First-principles data

Fe₆La₃Si₂Ge (#12) by PBEsol (remark: doubtful: it relaxed to a cell whose proportions differ from the given one's by over 8%) -> calculated bandgap energy 0.00 eV
SbScS₂Te (#8) by r2SCAN+D3(BJ) -> calculated density 4.602 g/cm3, average nearest-neighbor distance ⟨d_NN⟩ 2.616 Å, lattice parameter a 18.98 Å, b 3.864 Å, c-axis lattice parameter 7.083 Å, lattice angle β of the conventional cell 95.03 °
CdZr2N (R-3m) by PBEsol -> Debye characteristic temperature from elastic data 385.0 K
AgHfSc₄ (#123) by PET-OMat-S (machine-learned potential) -> formation energy per atom -0.04 eV/atom
ordered Ge₀.₄Sn₀.₆ (#160), (0001)-plane biaxial strain: +4.5% by PET-OMAD-S (machine-learned potential) -> volume per atom 31.6 Å³/atom
MgCd3S2Se2 (R3m) by PBEsol -> minimum optical phonon frequency ω_min at the Γ point (imaginary modes negative) 46.23 1/cm
NaAlSnTeSe3 (P1) by HSE06 -> calculated bandgap energy 2.68 eV
In₂Rh (#225) by PBEsol -> resistivity ρ at 300 K 7.5 μΩ-cm
PtRuO₄ (#65), (001)-plane biaxial strain: -1.2% by r2SCAN+SOC -> DOS near E_F (about ±0.2 eV) 0.555 states/eV per atom, strain energy per atom 4.189 meV atom⁻¹, mean in-plane normal stress in the tension-positive convention -5.307 GPa
NbRb₃O₄ (#44) by r2SCAN0 -> calculated E_g^dir 5.455 eV
ZnCd₂SSe₂ (#156) by r2SCAN+rVV10+SOC -> calculated E_g^dir 0.961 eV
AlCu₂Sr (#12) by r2SCAN+D3(BJ)-ATM -> volume per atom 20.8 Å³/atom
CaWSe2O2 (I41) by HSE06 -> calculated bandgap energy 1.26 eV
ordered Ba₀.₂₅Sr₀.₇₅O (#65) by r2SCAN -> calculated bandgap energy 3.17 eV
VZr₂C₃ (#164), with the lattice vectors of Ta₂VC₃ by r2SCAN -> resistivity ρ at 300 K 35.2 μΩ-cm
RhNbGe (#216), +0.5% [110] uniaxial strain by PBEsol (remark: without LO-TO splitting) -> highest-frequency Γ mode without LO–TO splitting 248 1/cm
beta-oxalic acid (C₂H₂O₄) by r2SCAN+D3(BJ) -> lattice parameter a 5.265 Å, b 5.815 Å, calculated density 2.046 g/cm3, average nearest-neighbor distance ⟨d_NN⟩ 1.116 Å, lattice angle β of the conventional cell 116.7 °, distance from O to its farthest first-shell neighbor 1.222 Å; vs lab value: a = 5.327, b = 6.013, c = 5.446 Å (single crystal, 298 K, single-crystal X-ray diffraction, on the paper's own axes)
Al4TeSeS2 (R3m), at 2 GPa by r2SCAN+D3(BJ) (remark: without LO-TO splitting) -> highest-frequency Γ mode without LO–TO splitting 483 1/cm
LaCaNaBr₆ (#143) by MS2 (remark: doubtful: it includes the strain energy of another functional's geometry) -> formation energy per atom -2.09 eV/atom
AlInS₃ (#36) by rVV10 -> effective mass of electrons 0.24 m₀
Pd2AlGa (P4/mmm) by LDA -> volume per atom 13.8 Å³/atom
YTeF (#186) by WC -> effective mass of electrons 1.11 m₀
ScRhPt2 (P4/mmm) by r2SCAN -> phonon-limited basal-plane resistivity at 300 K 12.18 μΩ-cm, phonon contribution to the c-axis resistivity at 300 K 12.86 μΩ-cm, electron-phonon interaction constant lambda 0.363, electron mean free path at 300 K 7.418 nm
NiIrW₂ (#123) by r2SCAN -> DOS near E_F (about ±0.2 eV) 0.802 states/eV per atom, mean carrier speed at the Fermi energy 4.098 10⁵ m/s, Hill-averaged shear modulus G_H 145.5 GPa, E_VRH 378.1 GPa, elastic stiffness c11 606.6 GPa, elastic stiffness c12 115.7 GPa